Simulation summary

SCAN predicts that substitutional lead on the lithium site in anhydrous lithium hydroxide (P4/nmm) (doped at 1 in 8, biaxially strained by -1% in the (001) plane) (remark: doubtful: it includes the strain energy of another functional's geometry) has an energy of substitution of 6.44 eV.
DFT (LDA) predicts that the (1 0 0) surface plane of HfWO4 (Pmn21) (4.5 Å thin film) has an E_vac − E_VBM of 2.86 eV.
DFT-PBE predicts that the (1 0 0) surface plane of WMoSi4 (C2/m) (11.8 Å thin film) has a work function of 4.49 eV.
PBE0@PBE predicts that the (1 0 0) surface plane of t-hafnium dioxide (5.3 Å thin film) has an E_vac − E_CBM of 1.28 eV. Experimentally, HfO2 (phase not stated) has an electron affinity of 2.7 eV.
rSCAN predicts that β-quartz germanium oxide has an average electron effective mass of 0.39 m₀.
TPSS predicts that a neutral ruthenium-on-aluminum antisite in B2 ruthenium monoaluminide (32-atom simulation cell) has a density of states N(E) averaged over approximately EF ± 0.4 eV of 0.810 states/eV per atom.
DFT-PBE predicts that potassium trichlorocadmate (Pnma) has a formation energy per atom of -1.51 eV/atom. As measured, KCdCl3 (Pnma) has a formation enthalpy of -844.7 kJ/mol (298 K, quoted from Glushko's handbook).
DFT-r2SCAN predicts that beta-Sn3N4 (P63/m) has a V/N of 16.6 Å3/atom.